compound  space group  case  theory  remark  result  experiment
cubic MoHf  Fd-3m  -  optB88-vdW  -  volume 18.1 Å³ per atom  -
monoclinic SiSSe  C2/m  at 2 GPa  DFT (LDA)  doubtful: it relaxed to a cell whose proportions differ from the given one's by over 8%  lowest optical phonon at the zone centre (negative if imaginary) 78.99 cm⁻¹  -
rhombohedral HgSnS<sub>2</sub>  R-3m  -  MACE-MPA-0 (machine-learned potential)  -  elastic constant C44 2.82 GPa; Poisson's ratio (Hill average) 0.275  -
tetragonal Al<sub>3</sub>Fe<sub>2</sub>Mn  P4/mmm  -  PET-OMat-S (machine-learned potential)  -  elastic constant C44 130.2 GPa; Poisson's ratio (Hill average) 0.277; longitudinal speed of sound in a polycrystal 6.848 km/s; transverse speed of sound in a polycrystal 3.803 km/s; elastic Debye temperature 548.0 K  -
Ba3S2Se  P-3m1  -  PET-OMat-S (machine-learned potential)  -  shear modulus (Hill average) 22.95 GPa; Young's modulus (Hill average) 57.66 GPa; elastic constant C11 68.11 GPa; elastic constant C12 22.29 GPa; elastic constant C13 27.98 GPa; elastic constant C33 62.53 GPa  -
YTeH  P63/mmc  -  DD-RSH-CAM  -  theoretical band gap 2.32 eV  -
rhombohedral ordered In<sub>0.5</sub>Al<sub>0.5</sub>P<sub>0.75</sub>Sb<sub>0.25</sub>  R3m  +1% biaxial strain in the (11-20) plane  DFT-r2SCAN  without LO-TO splitting  highest zone-center phonon frequency 428 cm⁻¹  -
RbNaPtH2  R3m  -  DFT (LDA)  -  shear modulus (Hill average) 4.18 GPa; Young's modulus (Hill average) 11.40 GPa; elastic constant C11 27.32 GPa; elastic constant C12 17.79 GPa; elastic constant C13 10.58 GPa  -
tetragonal ordered AlP<sub>0.5</sub>As<sub>0.25</sub>Sb<sub>0.25</sub>  P-42m  -  GFN1-xTB (tight binding)  -  volume 22.2 Å³ per atom  -
tetragonal Al<sub>4</sub>Cu<sub>4</sub>MoV<sub>3</sub>  I4mm  -  r²SCAN+SOC  -  volume 13.5 Å³ per atom  -
monoclinic BiPb<sub>2</sub>Ba<sub>4</sub>AsSb<sub>2</sub>  Pm  -  AM05  doubtful: it includes the strain energy of another functional's geometry  formation energy -0.70 eV per atom  -
orthorhombic B19 nitinol  -  -  DFT-PBEsol  doubtful: it relaxed to a cell whose proportions differ from the given one's by over 8%  volume 13.0 Å³ per atom  TiNi (P21/m): volume = 13.69 Å³/atom (diffraction)
monoclinic Al<sub>2</sub>Si<sub>2</sub>O<sub>7</sub>  C2/m  -  DFT-PBEsol  -  mean electron effective mass 0.41 electron masses  -
orthorhombic ordered Mg<sub>0.5</sub>Hg<sub>0.5</sub>Te  Pmn2<sub>1</sub>  at 3 GPa  DFT-HSE06  without LO-TO splitting  highest zone-center phonon frequency 287 cm⁻¹  -
hexagonal CuPtW  P-6m2  -  DFT-HSE06  -  elastic Debye temperature 354.9 K  -
orthorhombic Mo<sub>4</sub>W<sub>3</sub>Ta  Pmmm  +1.5% biaxial strain in the (100) plane  HISS  -  density of states within about 0.2 eV of the Fermi level 0.343 states/eV per atom; mean in-plane stress, positive in tension 9.126 GPa  -
cubic PtTa<sub>3</sub>N  Pm-3m  -  SevenNet-0 (machine-learned potential)  -  longitudinal speed of sound in a polycrystal 4.581 km/s; transverse speed of sound in a polycrystal 2.055 km/s; elastic Debye temperature 279.3 K  -
rhombohedral Ga<sub>5</sub>N<sub>3</sub>As<sub>2</sub>  R3m  +2% biaxial strain in the (10-10) plane  DFT-PBEsol  without LO-TO splitting  highest zone-center phonon frequency 603 cm⁻¹  -
orthorhombic BiGa<sub>2</sub>SbSe<sub>8</sub>  Cmmm  -  DFT-HSE06  -  density of states within about 0.4 eV of the Fermi level 0.403 states/eV per atom  -
ZrS2  P63mc  -4.5% biaxial strain in the (0001) plane, other dimensions held  HSE06+D3  -  lowest optical phonon at the zone centre (negative if imaginary) 19.65 cm⁻¹  -
KNa2AsS4  I-42m  -  optPBE-vdW  -  formation energy -0.95 eV per atom  -
ZnAl6SiN8  P-42m  -  DFT-PBEsol  -  mean electron effective mass 0.47 electron masses  -
wurtzite-kesterite silver zinc tin sulfide  -  -0.75% biaxial strain in the (001) plane  DFT-PBEsol  -  theoretical smallest direct gap 0.507 eV  -
tetragonal ordered K<sub>0.5</sub>Na<sub>0.5</sub>LiSe  P4mm  -  WC  doubtful  hole mass (harmonic mean over directions) 0.682 m_e  -